Simulation summary

When a two-dimensional crystal of orthorhombic germanium(II) sulfide [No. 62] (2 layers) is calculated with vdW-DF-cx, the E_vac − E_VBM is 5.0 eV. Experiment gives GeS (orthorhombic (GeS-type, Pnma)) an ionisation energy of 5.7 eV (photoemission). We ran LAK on a two-dimensional crystal of lead sulphide and found that its E_vac − E_VBM is 4.4 eV. We ran DFT-r2SCAN on a two-dimensional crystal of rucklidgeite (Bi₂PbTe₄) (1 layer) and found that its E_vac − E_VBM is 5.6 eV. When a two-dimensional crystal of 2H-molybdenum(IV) telluride (4 layers) is calculated with DFT-r2SCAN, the E_vac − E_VBM is 4.9 eV. In experiments on MoTe2 (P63/mmc), the ionisation energy is 4.9 eV ((0001) face, photoemission). We ran DFT-r2SCAN on a two-dimensional crystal of bismuth telluride iodide (under +0.75% of biaxial strain in its plane) (remark: doubtful) and found that its E_vac − E_VBM is 6.0 eV. When Ga₂InP₃ (110) [No. 36] (11.6 Å film) is calculated with HSE06@PBE, the E_vac − E_VBM is 5.8 eV. When Zn₅MgO₆ (10-10) [No. 157] (14.6 Å film) is calculated with PBEsol+D3, the E_vac − E_VBM is 6.0 eV. We ran PBE+D4 on the (100) surface of Cd3Hg2Te5 [I-4m2] (4.6 Å film) and found that its E_vac − E_VBM is 5.2 eV. When Cd₂SeTe (100) [No. 31] (8.9 Å film) is calculated with DFT (LDA), the E_vac − E_VBM is 5.8 eV. When Al₃Ga₂As₄Sb (11-20) [No. 160] (6.1 Å film) is calculated with DFT-PBEsol, the E_vac − E_VBM is 5.1 eV. When a two-dimensional crystal of boron monophosphide [No. 194] (3 layers) is calculated with DFT-r2SCAN, the E_vac − E_VBM is 5.3 eV. We ran PBE+D3(BJ) on a two-dimensional crystal of Ga₂TeSe [No. 186] (2 layers) (remark: doubtful) and found that its E_vac − E_VBM is 5.5 eV. When the (10-10) surface of 4H-SiC [P63mc] (10.7 Å film, hydrogen-capped) is calculated with DFT-r2SCAN, the E_vac − E_VBM is 5.2 eV. We ran PBE+D3(BJ) on rocksalt calcia (110) [No. 225] (5.1 Å film) and found that its E_vac − E_VBM is 3.3 eV. We ran HSE06@PBE on ZnHgCdS₃ (010) [No. 8] (6.1 Å film) and found that its E_vac − E_VBM is 6.6 eV. We ran MS2 on a sheet of Cr2Cl3Br3 (remark: doubtful) and found that its E_vac − E_VBM is 7.0 eV.